DFT-PBEsol gives yttrium indium gallium oxide (Y$_2$InGaO$_6$) (P$\bar{6}$m2, No. 187) ([1$\bar{1}$00] axis strained uniaxially by -2%) a mean transverse normal strain of 0.716 %.

MACE-MPA-0+D3(BJ) (machine-learned potential) predicts that MgZnGe2O6 (R3) has a volume of 10.0 A^3/atom.

DFT (LDA) gives intermetallic NiCu$_3$Al$_3$ (Cm, No. 8) (remark: doubtful: it includes the strain energy of another functional's geometry) a ΔH$_f$ of -0.33 eV atom⁻¹.

PET-OMat-S (machine-learned potential) gives cobaltous sulfide (P6$_3$/mmc, No. 194) (at a pressure of 2 GPa) a volume of 12.4 A^3/atom. In experiments on CoS (P63/mmc) at ambient pressure, the volume is 12.66 Å³/atom (diffraction).

hybrid DFT (HSE06) predicts that AlB$_3$N$_3$P (Pmm2, No. 25) has a calculated band gap E$_g$ of 2.39 eV.

DFT-PBEsol gives HfSi$_2$N$_4$ (Imma, No. 74) a volume of 10.0 A^3/atom.

GW (G₀W₀@PBEsol) gives RbKH$_4$N$_2$ (Pm, No. 6) a calculated band gap E$_g$ of 4.51 eV.

MACE-MPA-0 (machine-learned potential) predicts that DyNbS4 (I-4m2) has a ΔH$_f$ of -1.16 eV atom⁻¹.